DFT results

| Crystal | Symmetry | Case | Functional | Remark | Result | experiment |
|---|---|---|---|---|---|---|
| MgCdS2 (magnesium cadmium sulfide) | R3m | at 6 GPa | DFT-LDA | - | volume 21.4 Å³/atom | - |
| BaScF5 | P4/mmm | - | r2SCAN meta-GGA | - | lowest optical phonon at the zone centre (negative if imaginary) 98.28 cm⁻¹; mean electronic relative permittivity 2.748; long-wavelength refractive index (mean over directions) 1.658; birefringence (extraordinary less ordinary index) -0.046 | - |
| Ta5W3N8 (tantalum tungsten nitride) | C2/m | - | SG4 | - | volume 10.3 Å³/atom | - |
| RbSbTe2 | R3m | - | HSE06 hybrid DFT | - | formation energy -0.55 eV/atom | - |
| Pd3AlGa2O6 (palladium aluminum gallium oxide) | C2/m | - | vdW-DF-cx | - | calculated band gap 0.00 eV | - |
| rock salt ZnO | Fm-3m | -1.5% uniaxial strain along [111], other dimensions held | HISS | - | calculated smallest direct gap 5.187 eV | unstrained ZnO (P63mc): band gap 3.4 eV |
| tetragonal SrTiO3 | - | +1.2% shear strain between [110] and [001] | HSE06 hybrid DFT | - | calculated smallest direct gap 3.376 eV; energy relative to the unstrained cell 0.634 meV/atom; shear stress 1.412 GPa | unstrained SrTiO3 (perovskite, I4/mcm): band gap 3.26 eV (single crystal, 3 K, optical absorption) |
| Zn3V2O8 | P-1 | - | Hartree-Fock | without LO-TO splitting | highest zone-center phonon frequency 1033 cm-1 | - |
| Ag2Al2Se3Te | C2 | - | DFT (PBEsol) | - | hole mass (harmonic mean over directions) 0.283 m_e; shear modulus (Hill average) 17.85 GPa; Young's modulus (Hill average) 48.56 GPa; Poisson's ratio (Hill average) 0.360; longitudinal speed of sound in a polycrystal 3.971 km/s | - |
| CdY3N (cadmium yttrium nitride) | Pmmm | - | DFT (PBEsol) | - | volume 21.9 Å³/atom | - |
| Na4ZnAs2 (sodium zinc arsenide) | R-3m | - | WC | - | hole mass (harmonic mean over directions) 0.667 m_e | - |
| ZrSi5N8 | R-3m | - | r2SCAN meta-GGA | without LO-TO splitting | highest zone-center phonon frequency 951 cm-1 | - |
| intermetallic AgMgSn | I4mm | on the lattice of AgInSn | PBEsol+SOC | doubtful | mean Fermi velocity 9.717 10⁵ m/s | - |
| CaInSe2 | P4/mmm | - | r2SCAN meta-GGA | - | density of states within about 0.2 eV of the Fermi level 0.268 states/eV per atom; mean Fermi velocity 7.495 10⁵ m/s; shear modulus (Hill average) 23.04 GPa; Young's modulus (Hill average) 60.53 GPa; elastic constant C11 90.27 GPa; elastic constant C12 39.39 GPa | - |
| Mg3PCl3 | Pm-3m | - | r2SCAN meta-GGA | doubtful | hole mass (harmonic mean over directions) 0.704 m_e | - |
| Cu2CdSnSTe3 | Cm | - | rev-vdW-DF2 | doubtful: it includes the strain energy of another functional's geometry | formation energy -0.24 eV/atom | - |